Simulation summary

Compound & Space group & Case & Theory & Remark & Theoretical smallest valence-to-conduction band gap at the same k-point [eV] & experiment \\
\hline
CsRbTlBi & Imm2 & (010) surface, 9.4 Å film & HISS & - & 0.625 & - \\
SrCu2Sn & R-3m & (11-20) surface, 4.4 Å film & HSE06 & - & 0.404 & - \\
orthorhombic Pb$_{4}$CdS$_{5}$ (001) & Immm & film 10.3 angstroms in thickness & HSE12s & - & 0.696 & - \\
monoclinic Cs$_{2}$BaSn$_{2}$S$_{4}$ (010) & C2/m & film 6.2 angstroms in thickness & HSE06 & - & 2.403 & - \\
δ-phase Y$_{4}$Zr$_{3}$O$_{12}$ (0001) & - & film 8.8 angstroms in thickness & r2SCAN & - & 5.023 & - \\
Y$_{2}$Ge$_{3}$N$_{4}$O$_{3}$ & - & thin (100)-oriented layer, about 8 Å thick, orientation given in the ordered crystal's axes, with phosphorus in place of the outermost nitrogen & PBEsol & - & 0.339 & - \\
trigonal aluminum selenide & P3m1 & - & HSE06+D3(BJ) & - & 2.690 & Al2Se3 (defect wurtzite, P63mc): band gap 3.1 eV (300 K) \\
tetragonal Mg$_{5}$Se$_{4}$Te (100) & I$\bar{4}$m2 & film 8.6 angstroms in thickness & r2SCAN & - & 2.676 & - \\
KAgF6 & R-3m & (11-20) surface, 3.8 Å film & GW (G0W0@r²SCAN) & - & 6.920 & - \\
trigonal TiSiC$_{2}$ (11$\bar{2}$0) & P3m1 & film 9.7 angstroms in thickness & PBEsol & - & 0.962 & - \\
W2MoS4Te2 & Cm & sheet, 1 layer & HSE12s & - & 1.970 & - \\
Pb2CdO2Cl2 & C2/m & - & TM & - & 2.501 & - \\
Sn2Mo2S5Se3 & Cm & - & HSE06+D3 & - & 1.019 & - \\
rhombohedral Cd$_{4}$ZnS$_{4}$Se (11$\bar{2}$0) & R3m & film 8.2 angstroms in thickness & HSE06 & - & 2.653 & - \\
rhombohedral MgPb$_{2}$Sn$_{2}$S$_{5}$ & R3m & - & r2SCAN & doubtful: the gap is so narrow that the bands may be crossed or inverted & 0.432 & - \\
SrPb2O2Cl2 & C2/m & sheet, 3 layers & HISS & - & 3.985 & - \\
hexagonal LaH3O3 & P63/m & (0001) surface, 3.8 Å film & HSE06 & - & 5.942 & - \\
rhombohedral MgCd$_{4}$S$_{2}$Te$_{3}$ & R3m & - & HSE06 & - & 0.973 & - \\
Cs2ThI6 & - & slab model of the (111) surface, thickness ≈ 14 Å, indices referred to the ordered cell, Br substituted for the outermost I & HSE06 & - & 4.369 & - \\
tetragonal Mg$_{2}$SeTe (110) & P4/mmm & film 17.1 angstroms in thickness & mBEEF & - & 1.582 & - \\
monoclinic AgPb$_{2}$ClBr$_{4}$ (100) & C2/m & film 11.9 angstroms in thickness & HSE12 & - & 3.453 & - \\
orthorhombic lithium zirconate (010) & Cmmm & film 19.0 angstroms in thickness & HSE12s & - & 6.145 & bulk Li2ZrO3 (C2/c): smallest direct gap 5.5 eV (powder, UV-vis diffuse reflectance) \\
monoclinic Ga$_{2}$SSe$_{2}$ (010) & Cm & film 5.6 angstroms in thickness & optPBE-vdW & - & 1.808 & - \\
InGaS2 & C2/c & - & r²SCAN+SOC & - & 1.335 & - \\